Calculated properties

[r2SCAN] LiSmBi2 (#129): bulk modulus = 46 GPa
[r2SCAN+rVV10] TaW2ReS8 (Pmmn): bulk modulus = 59 GPa
[HSE06+D3] Sn2Sb2Se5 (#164): volume = 25.8 Å³/atom
[r2SCAN, from the Fermi surface] Cu3Sn (#139): mean plasma frequency = 7.62 eV
[Boltzmann equation in r2SCAN+rVV10, with Ge's mass set to 207] YGeTe3 (#36), temperature: 300, mass of: Ge, mass: 207.0: mean lattice thermal conductivity at 300 K by the Boltzmann equation in r2SCAN, with one element's mass changed = 2.57 W/(m K), lattice thermal conductivity in its best direction at 300 K by the Boltzmann equation in r2SCAN, with one element's mass changed = 3.42 W/(m K), lattice thermal conductivity in its worst direction at 300 K by the Boltzmann equation in r2SCAN, with one element's mass changed = 0.91 W/(m K), ratio of the best direction's lattice thermal conductivity to the worst's at 300 K by the Boltzmann equation in r2SCAN, with one element's mass changed = 3.75, mean lattice thermal conductivity with one isotope of each element at 300 K by the Boltzmann equation in r2SCAN, with one element's mass changed = 2.62 W/(m K), mean width of the phonons, as a share of their frequency, at 300 K by the Boltzmann equation in r2SCAN, with one element's mass changed = 1.02 %
[r2SCAN, quasi-harmonic to first order] BaLa2O2F4 (#139): mean linear thermal expansion at 300 K by r2SCAN = 15.4 10⁻⁶/K, mean linear thermal expansion from 300 to 1000 K by r2SCAN = 16.3 10⁻⁶/K, mean Grüneisen parameter at 300 K by r2SCAN = 1.99, thermal pressure coefficient at 300 K by r2SCAN = 4.26 MPa/K
[r2SCAN] Ca4Al6O13 (#217): volume = 14.8 Å³/atom [observed: volume 15.12 Å³/atom (diffraction)]
[r2SCAN+U] CuPd3O4 (#10): density = 7.84 g/cm³, energy above competing phases = 134 meV/atom, states at Fermi level = 0.12 per eV per atom
[r2SCAN] ZnAl2GeN4 (#121): calculated band gap = 3.37 eV
[PBEsol] Ti2Tc5Ge2 (P3m1): volume = 14.0 Å³/atom
[Boltzmann transport at a constant relaxation time (r2SCAN's bands fitted to HSE06's, with spin-orbit coupling)] Ca2La3GeAs2N (Cmcm), temperature: 300, bands: hse06: Seebeck coefficient without doping at 300 K = -3 μV/K
[r2SCAN] Sr3La2Bi2Sc2O7 (I4/mmm): formation energy = -3.01 eV/atom